Ir₄CuNi₃ (Amm2) was studied in GGA-PBEsol, where its volume equals 12.6 A^3/atom. Ti₄AuAsO₂ (P6̄m2) was studied in r²SCAN, where its volume equals 13.3 A^3/atom. Within PET-OMat-S (machine-learned potential), V3Ag2 (I4/mmm) is found to have a volume of 15.3 A^3/atom. Within PET-OMat-S (machine-learned potential), LiRuNiGa (F4̄3m) is found to have a volume of 12.4 A^3/atom. TaCo₂Ni (I4̄m2) was studied in HSE06, where its volume equals 12.6 A^3/atom. Within GGA-PBEsol, B20 ruthenium monosilicide (+1.5% equibiaxial strain in (111)) is found to have a volume of 13.2 A^3/atom. Within GGA-PBEsol, Ti₇Co (Im3̄m) is found to have a volume of 15.3 A^3/atom. Within SCAN+rVV10, titanium nitride (TiN) (P6̄m2) is found to have a volume of 9.8 A^3/atom. When TiN (Fm-3m) is measured, the volume is 9.51 Å³/atom (diffraction). Within r2SCAN+D3(BJ)-ATM, hexaiodobenzene (C₆I₆) (P2₁/c) (-2.25% equibiaxial strain in (001)) is found to have a volume of 24.8 A^3/atom. In experiments on unstrained C6I6 (P21/c), the volume is 25.07 Å³/atom (100 K, diffraction). LaAlHfO₅ (C2/c) was studied in GGA-PBEsol, where its volume equals 13.0 A^3/atom. Mg₂SnHg₂S₅ (R3m) was studied in GGA-PBEsol, where its volume equals 19.9 A^3/atom. Hf₂Ni₃Cu₃ (R32) was studied in AM05, where its volume equals 13.1 A^3/atom. bismuth telluride (Bi₂Te₃) (C2/m) (under an applied pressure of 0.5 GPa) was studied in rev-vdW-DF2, where its volume equals 33.4 A^3/atom. Experiment gives Bi2Te3 (R-3m) at ambient pressure a volume of 33.95 Å³/atom (diffraction). K₃CrO₈ (I4̄2m) was studied in SevenNet-0+D3(BJ) (machine-learned potential), where its volume equals 14.4 A^3/atom. Experimentally, it has a volume of 14.14 Å³/atom (173 K, diffraction). Within r2SCAN+D3(BJ), C7H4Cl2Se (P21/m) is found to have a volume of 13.4 A^3/atom. Within MACE-MPA-0 (machine-learned potential), Sc₃HfZn₄ (P4/mmm) is found to have a volume of 18.4 A^3/atom.